First-principles data

PBE+D3(BJ) run on monoclinic InSe [C2/m], sheet, 3 layers finished: electron affinity = 4.09 eV; vs experimental value: InSe (layered, R3m): electron affinity 4.45 eV (few layers)